First-principles data

When Na3AgO2 in R-3c is calculated with MACE-MPA-0 (machine-learned potential), the volume is 16.3 Å³ per atom. When Na3AgO2 (Ibam) is measured, the volume is 14.74 Å³/atom (diffraction).
We ran LDA on the (110) MoSi2-type Ti$_2$Pd surface in I4/mmm, #139 (6.6 Å thick film) and found that its mean density of states in a window of roughly ±0.2 eV centred on E$_F$ is 1.771 states/eV per atom.
We ran PBE on the (11-20) gamma-MoC surface (7.3 Å thick film) and found that its γ$_{surf}$ is 3.33 J/m2.
We ran PBEsol on the (010) Fe$_3$Ni surface in Cmmm, #65 (7.8 Å thick film) and found that its mean density of states in a window of roughly ±0.2 eV centred on E$_F$ is 0.986 states/eV per atom, its spin polarization ratio near the Fermi energy is -34.95 % and its largest on-site spin moment is 2.731 μ_B.
When Hf substituting for Zn in β-brass (CuZn) in Pm-3m (1 in 16) is calculated with WC (remark: doubtful: it includes the strain energy of another functional's geometry), the substitution energy is 0.91 eV.
When Sr$_2$HfTiO$_6$ in Fm-3m, #225 is calculated with HSE03 (remark: doubtful: it includes the strain energy of another functional's geometry), the mixing energy relative to SrTiO$_3$ and SrHfO$_3$ in the Pm-3m structure is 2.242 meV/atom.
We ran HSE06 on the (11-20) surface of Cd2STe in P3m1 (6.5 Å film) and found that its calculated minimum direct band gap is 2.643 eV.
When the (110) Fe$_2$CoCu surface in Pmmm, #47 (8.0 Å thick film) is calculated with LDA, the electron work function is 5.37 eV.
When a neutral Zn monovacancy (V$_\text{Zn}$) in ZnSiO$_3$ in C2/m, #12 (supercell size: 30 atoms) is calculated with PBE, the calculated widest band gap in the vicinity of the Fermi level is 2.970 eV and the calculated occupied-unoccupied gap is 0.000 eV.
We ran rev-vdW-DF2 on the (100) Mn$_2$CuSn surface in Ama2, #40 (8.6 Å thick film) and found that its mean density of states in a window of roughly ±0.2 eV centred on E$_F$ is 0.815 states/eV per atom, its spin polarization ratio near the Fermi energy is -16.08 % and its largest on-site spin moment is 3.219 μ_B.
We ran LDA on the (100) Fe$_2$Co$_5$ surface in C2/m, #12 (3.9 Å thick film) (remark: doubtful: it includes the strain energy of another functional's geometry) and found that its γ$_{surf}$ is 3.70 J/m2.
When the (001) Co$_2$SbAsS$_2$ surface in P2$_1$, #4 (11.5 Å thick film) is calculated with PW91, the electron affinity (EA) is 4.61 eV.